First-principles data

LiAsF<sub>6</sub> (space group R-3) / r²SCAN / atomic volume: 12 A^3/atom
TaNi<sub>2</sub>Lu<sub>3</sub>O<sub>9</sub> (space group Cc) / r2SCAN+U / atomic volume: 12 A^3/atom
NiBa<sub>2</sub>F<sub>6</sub> (space group I4/mmm) / r2SCAN+U / atomic volume: 15 A^3/atom
Tl2Cr2O7 (space group I41/a) / r2SCAN+U / atomic volume: 11 A^3/atom [lab value: Tl2Cr2O7 (P-1): volume = 16.72 Å³/atom (diffraction)]
Cd<sub>2</sub>Rb<sub>2</sub>Br<sub>5</sub>Cl (space group P4/m) / PBEsol / atomic volume: 31 A^3/atom
WFeB2 (space group Pnma), no spin / r²SCAN / atomic volume: 9 A^3/atom
Li5AlSi2 (space group P-6m2) / PBE / atomic volume: 16 A^3/atom
orthorhombic thulium nickel ruthenium boride TmNi3RuB4 (space group Pmn21, no. 31) / PBE / atomic volume: 10 A^3/atom